DFT results

formula  space group  observed  theory  volume [Å³ per atom]
Li3(CN2)(OCN)  #156  -  r2SCAN  11.4
MnCr2O6  #4  -  r2SCAN+U  9.4
eta-TiNi3  P63/mmc  volume 11.67 Å³/atom (diffraction)  PBEsol  11.3
NaAlGe  #129  volume 21.46 Å³/atom (diffraction)  r2SCAN  21.2
Li2S2  Pnnm  -  r2SCAN  18.6
PbSnO3 (lead metastannate)  #161  PbSnO3 (Fd-3m): volume 15.39 Å³/atom (diffraction)  r2SCAN  13.7
Nb3Mn2FeB4  Pmmn  -  r2SCAN  11.4
NaCoSeCl  #129  -  r2SCAN+rVV10  20.9
LiCuPO4  I-4  -  vdW-DF3-opt2  11.5
4H-SrMnO3  P63/mmc  volume 11.64 Å³/atom (diffraction)  HSE06  11.6
BaMgGa3  #119  -  r2SCAN+rVV10  23.4
Ba3Co(CN)3  #176  -  r2SCAN  20.6
Yb3SiO5  #140  -  r2SCAN  12.3
Sr2YbNbO6  #14  volume 13.83 Å³/atom (295 K, diffraction)  r2SCAN  13.8
Ni2CoSe2  #5  -  r2SCAN  15.1
MgMn6P4  #187  -  PBE  12.3
Rb(ClO4)He  #216  -  r2SCAN  15.9
Ce2Mn2Cu6Al9  #166  -  r2SCAN  15.7
LiLuPt2  #225  -  PBE  17.4
CoMn2ReO6  R3  -  r2SCAN+U  11.1
MgCr3HfN5  #2  -  r2SCAN  9.7
LiRuF6  #148  -  PBE  14.3
FeTiO3  R3c  FeTiO3 (R-3): volume 10.53 Å³/atom (diffraction)  r2SCAN  10.2
Tl3TaO4  #4  -  HSE06  23.6